HSE gives SiGe(112̄0) surface [R3̄m, #166] (9.9 Å thick hydrogen-passivated film) an IP of 4.96 eV.
PET-OMat-S (machine-learned potential) gives HfAl [P6̄m2, #187] a formation energy of -0.21 eV per atom. Measurements on HfAl (Cmcm) find a formation enthalpy of -79.79 kJ/mol, or -0.4135 eV/atom (direct synthesis calorimetry).